{"formula": "monoclinic CaO₈Sn₂Sr₃", "sg": "#6", "xc": "MACE-MPA-0 (machine-learned potential)", "mean atomic volume [A^3/atom]": 15}
{"formula": "tetragonal Al₂YZn₂", "sg": "#139", "xc": "HSE06", "ΔHf [eV/atom]": -0.4}
{"formula": "cubic Ag₃Pt", "sg": "#221", "case": "(111)-plane biaxial strain: -1%", "xc": "LDA (VWN)", "calculated bandgap energy [eV]": 0.0}
{"formula": "orthorhombic CClN", "sg": "#59", "case": "under 6 GPa pressure", "xc": "HSE06+D3", "mean atomic volume [A^3/atom]": 15, "experiment": "CClN (Pmmn) at ambient pressure: volume = 21.63 Å³/atom (diffraction)"}
{"formula": "K3Na2AgTe3", "sg": "Amm2", "xc": "HSE06", "remark": "doubtful: the cell and its end members may not have kept one structure", "energy of mixing ΔE_mix (reference states: KNaTe and KAgTe, both in space group P6̄2m) [meV/atom]": -0.228}
{"formula": "MnCo2Pt", "sg": "P4/mmm", "xc": "mBEEF", "ΔHf [eV/atom]": -0.3}
{"formula": "cubic RhSi₂", "sg": "#225", "xc": "WC", "lowest zone-center optical phonon frequency (negative if imaginary) [cm⁻¹]": 268.2}
{"formula": "tetragonal AgAlCu₂", "sg": "#119", "xc": "PET-OMat-S (machine-learned potential)", "bulk elastic modulus [GPa]": 117}
{"formula": "TiAlSe", "sg": "P4/nmm", "case": "on the lattice of ZrAlSe", "xc": "optB88-vdW", "DOS within ~0.2 eV of EF [states/eV per atom]": 0.759}
{"formula": "monoclinic Ag₂Bi₂Cs₃Rb", "sg": "#6", "xc": "TASK", "effective mass of electrons [mₑ]": 0.39}
{"formula": "rhombohedral Al₂B₅N₆P", "sg": "#160", "case": "(0001)-plane biaxial strain: -1.5%", "xc": "r2SCAN", "lowest zone-center optical phonon frequency (negative if imaginary) [cm⁻¹]": 112.0}
{"formula": "gamma-MoC", "sg": "P-6m2", "case": "+1% biaxial strain in the (0001) plane", "xc": "LDA", "mean atomic volume [A^3/atom]": 10}
{"formula": "tetragonal PTa", "sg": "#109", "case": "-1.6% axial strain in the [110] direction", "xc": "PBEsol", "lowest zone-center optical phonon frequency (negative if imaginary) [cm⁻¹]": 144.3}
{"formula": "monoclinic F₆SbTl", "sg": "#12", "case": "(001)-plane biaxial strain: +1%", "xc": "PBEsol", "remark": "without LO-TO splitting", "top zone-centre optical mode [cm⁻¹]": 610}
{"formula": "tetragonal Ag₂Ba₃Mg", "sg": "#123", "xc": "HSE06", "c33 [GPa]": 33.43, "c44 [GPa]": 12.46, "Voigt-Reuss-Hill Poisson ratio ν_VRH": 0.238, "longitudinal sound velocity vl (polycrystalline) [km s⁻¹]": 2.698, "polycrystalline transverse sound velocity [km s⁻¹]": 1.582, "θD from elastic constants [K]": 155.8}
{"formula": "Hf2SnSSe5", "sg": "P3m1", "case": "+2.4% uniaxial strain along [11-20], other dimensions held", "xc": "HSE06+D3(BJ)", "calculated bandgap energy [eV]": 1.0}
{"formula": "cubic AlGa₃Te₄", "sg": "#221", "xc": "HSE06", "ΔHf [eV/atom]": -0.2}
{"formula": "BaPt3Ga4", "sg": "P4/mmm", "xc": "N12", "DOS within ~0.2 eV of EF [states/eV per atom]": 0.457}
{"formula": "tetragonal TlV₂", "sg": "#139", "xc": "MACE-MPA-0 (machine-learned potential)", "GH [GPa]": 49.73, "Hill Young's modulus EH [GPa]": 131.4, "c11 [GPa]": 157.7, "c12 [GPa]": 85.52, "c13 [GPa]": 103.8, "c33 [GPa]": 229.7}
{"formula": "orthorhombic AgInTi₅Zr", "sg": "#25", "xc": "r2SCAN", "calculated bandgap energy [eV]": 0.0}
{"formula": "trigonal S₃Se₂Sn₃Te", "sg": "#156", "xc": "optB88-vdW", "DOS within ~0.2 eV of EF [states/eV per atom]": 0.182}
{"formula": "tetragonal MgSTe₄Zn₄", "sg": "#82", "xc": "r2SCAN", "harmonic average of the effective mass of holes over crystal directions [mₑ]": 0.330}
{"formula": "K2ScSbTe3S", "sg": "Pm", "case": "+2.4% uniaxial strain along [001]", "xc": "PBEsol", "calculated lowest direct band-gap energy E_dir [eV]": 1.411}
{"formula": "trigonal Ba₂CaTe₃", "sg": "#164", "xc": "DD-RSH-CAM", "calculated bandgap energy [eV]": 2.6}